Simulation summary

tetragonal NaBiTi2O6 (P4mm), +1% (001) biaxial strain; PW91 (remark: doubtful); me* 0.88 m_e
monoclinic NbZr5N6 (C2/m); PET-MAD-S 1.6 (machine-learned potential); bulk modulus K 217 GPa
monoclinic K2Na3Ag3Se4 (Cm); PBE; theoretical band gap Eg 0.95 eV
monoclinic CuCr2S4 (C2/m); PBE (remark: not the ground state); net spin moment 0.35 Bohr magnetons per atom; vs measured: CuCr2S4 (spinel, Fd-3m): saturation moment per atom = 0.654 μB (4 K)
trigonal ScBSb2 (P3m1); PBE; average volume per atom 23.3 Å3/atom
trigonal ordered AlTe0.25Se0.5S0.25 (P3m1); PBE+D3(BJ); mass density 3.525 g/cm^3; average distance from each atom to its closest neighbor 2.472 Å; unit cell dimension a 3.771 Å; avg. NN distance at the Al site (4 neighbors) 2.498 Å
rhombohedral ordered CdS0.6Se0.4 (R3m), ε_[0001] = +0.75%, uniaxial; Stillinger-Weber (force field); strain energy per atom 0.478 meV per atom; uniaxial stress (+ tensile, − compressive) 0.682 GPa
monoclinic ordered AlP0.5As0.5 (Pm); rSCAN (remark: doubtful: it includes the strain energy of another functional's geometry); total-energy difference E − E(ordered Cm) 2.193 meV per atom
monoclinic ordered Ga0.5Al1.5O3 (Cm), ε_[100] = +2%, uniaxial; HSE06@PBE; theoretical smallest valence-to-conduction band gap at the same k-point 5.555 eV; vs measured: Ga0.5Al1.5O3 (alloy, R-3c): band gap = 7.88 eV (film, XPS energy-loss onset)
tetragonal LiO (P42/mmc); AM05; average volume per atom 10.7 Å3/atom; vs measured: LiO (P63/mmc): volume = 8.47 Å³/atom (diffraction)
Bi2Sb2Se3STe2 (Pm), +2.25% shear strain between [100] and [010]; HSE06@PBE; theoretical smallest valence-to-conduction band gap at the same k-point 0.900 eV
rhombohedral LiInO2 (R-3m); LDA; average volume per atom 10.5 Å3/atom